| Compound | Symmetry | System | Functional | Remark | Result | observed |
|---|---|---|---|---|---|---|
| orthorhombic SiSe | No. 36 | - | r²SCAN+D4 | - | density 3.61 g/cm³; energy above competing phases 48 meV/atom | - |
| B33 HfPt | - | - | r2SCAN meta-GGA | - | formation energy -1.2 eV/atom | formation enthalpy = -226 kJ/mol (experimental value quoted from Gachon et al.) |
| cubic MnCo₃ | No. 221 | - | r2SCAN meta-GGA | - | volume 12 Å³/atom | - |
| Ba3Te2O9 | P63/mmc | N on O's site | the study of a defect (r²SCAN, along one configuration coordinate) | - | defect's Huang-Rhys factor 20.8; room-temperature width of the acceptor's emission band 0.636 eV | - |
| tetragonal LaRuGeH | No. 129 | - | r2SCAN meta-GGA | - | formation energy -0.8 eV/atom | - |
| monoclinic Sc₃Se₄ | No. 12 | - | r2SCAN meta-GGA | - | calculated band gap 0.0 eV | - |
| orthorhombic NiGe | Pnma | - | phonons alone in r²SCAN, at 300 K | - | mean free path of electrons at 300 K in r2SCAN 12.9 nm | - |
| Ba8IrO2 | C2/m | - | r2SCAN meta-GGA | - | bulk modulus 10 GPa | - |
| monoclinic ZnWO₄ | No. 13 | - | HSE06 hybrid DFT | - | calculated least direct gap 4.56 eV; calculated band gap with spin-orbit coupling 4.52 eV; density 7.85 g/cm³; energy above competing phases 15 meV/atom | density = 7.872 g/cm³ (wolframite, 298 K, X-ray diffraction) |
| triclinic Ni₇PtSi₈(110) slab | No. 2 | spin-restricted | r2SCAN meta-GGA | - | surface energy 1.9 J/m2 | - |
| orthorhombic Sr₂GdCu₃O₇ | No. 47 | - | r²SCAN+U | - | volume 13 Å³/atom | - |
| Sc3InS | Pnma | (201) surface | r2SCAN meta-GGA | on the In side of (201), with the saddle 0.79 eV below the gas | barrier to splitting gaseous NH3 in r2SCAN 0.00 eV | - |